First-principles data

Crystal; Space group; Case; Method; Remark; Result; measured
AgCu2Al3O6; C2/m; -; revPBE+D3(BJ); -; directionally averaged hole effective mass (harmonic mean) 1.476 m_0; -
Mn2STe; R-3m; -; MACE-MPA-0 (machine-learned potential); -; average volume per atom 19.9 Å^3/atom; -
ThSbSe; P4/nmm; -; r2SCAN; without LO-TO splitting; maximum zone-center phonon frequency (no LO-TO splitting) 169 cm-1; -
rhombohedral MoAl6O12; R-3; -; PET-MAD-S 1.6 (machine-learned potential); -; average volume per atom 9.0 Å^3/atom; -
orthorhombic VNbTi2Se8; Pmmm; -; r2SCAN; doubtful: it includes the strain energy of another functional's geometry; ΔHf -0.96 eV per atom; -
monoclinic Hg2YKCl8; Cm; -; PBE; doubtful: it includes the strain energy of another functional's geometry; ΔHf -1.38 eV per atom; -
trigonal Te; -; (0001)-plane biaxial strain: +0.75%; SevenNet-l3i5+D3(BJ) (machine-learned potential); -; average volume per atom 32.5 Å^3/atom; unstrained Te (P3121): volume = 33.94 Å³/atom (diffraction)
trigonal SnAu2InAg; P3m1; (10-10)-plane biaxial strain: +2.4%; PET-OMat-S (machine-learned potential); -; "E_strain 0.354 meV per atom; average in-plane normal stress (+ tensile, − compressive) 0.160 GPa"; -
Bi2Te3; -; 2D sheet, ε_biax = -1% in plane; SevenNet-l3i5 (machine-learned potential); -; "E_strain 1.077 meV per atom; mean in-plane stress (σxx + σyy)/2 (negative in compression) -0.516 N/m"; -
monoclinic Ti5HfN6; P2/m; (001)-plane biaxial strain: -1.2%; PBEsol; -; "longest Hf–neighbour distance in the first coordination sphere 2.167 Å; perpendicular strain ε⊥ along the (001) normal 0.905 %"; -
monoclinic In8P7As; Cm; (010)-plane biaxial strain: -2%; r2SCAN; -; theoretical lowest direct band-gap energy E_dir 0.939 eV; -
Na2HfVO4; P4/mmm; -; LAK; -; magnetization M 0.31 μB/atom; -
rhombohedral Al2CuNi; R3m; -; PBE; -; ΔHf -0.12 eV per atom; -
NbN; P63mc; -; PBE; -; average volume per atom 13.2 Å^3/atom; NbN (Fm-3m): volume = 10.57 Å³/atom (diffraction)
cubic Na3PS4; I-43m; under uniaxial strain of +3% in the [111] direction; PBEsol; without LO-TO splitting; maximum zone-center phonon frequency (no LO-TO splitting) 518 cm-1; unstrained Na3PS4 (P-421c): highest zone-centre phonon = 570 cm⁻¹ (powder, 100 K, Raman)
trigonal Pb2BaS3; P-3m1; -; PET-OMat-S (machine-learned potential); -; ΔHf -1.05 eV per atom; -
cubic SnSi7; P-43m; (001)-plane biaxial strain: +1%; revPBE; -; "E_strain 1.924 meV per atom; average in-plane normal stress (+ tensile, − compressive) 1.388 GPa"; -
CsCl-type ZrRu; -; -; PBEsol; -; "N(E) within ~0.2 eV of EF 0.304 states/eV per atom; ⟨vF⟩ 5.951 10⁵ m/s"; -
rhombohedral Sb2Te2S; R3m; -; LDA; doubtful; electron band mass 0.14 m_0; -
ilmenite-type ZnTiO3; R-3; -; r2SCAN; -; theoretical band gap 3.65 eV; band gap = 3.06 eV
tetragonal Ga4PAsSb2; I-4; in the In4PAsSb2 lattice; LDA; without LO-TO splitting; maximum zone-center phonon frequency (no LO-TO splitting) 247 cm-1; -
monoclinic VInSe4; P2/m; applied [001]–[010] shear of +4.5%; PBE+D3(BJ); -; "N(E) within ~0.2 eV of EF 0.551 states/eV per atom; near-EF spin polarization 28.91 %; maximum atom-resolved spin moment 0.604 μB; E_strain 3.818 meV per atom; shear stress τ 1.210 GPa"; -
SnZnO2; P-6m2; on the lattice of CuZnO2; PBEsol; -; "N(E) within ~0.2 eV of EF 0.213 states/eV per atom; ⟨vF⟩ 5.213 10⁵ m/s"; -
tetragonal Be2NaGe2; P4/nmm; -; PET-OMAD-S (machine-learned potential); -; bulk modulus K 68 GPa; -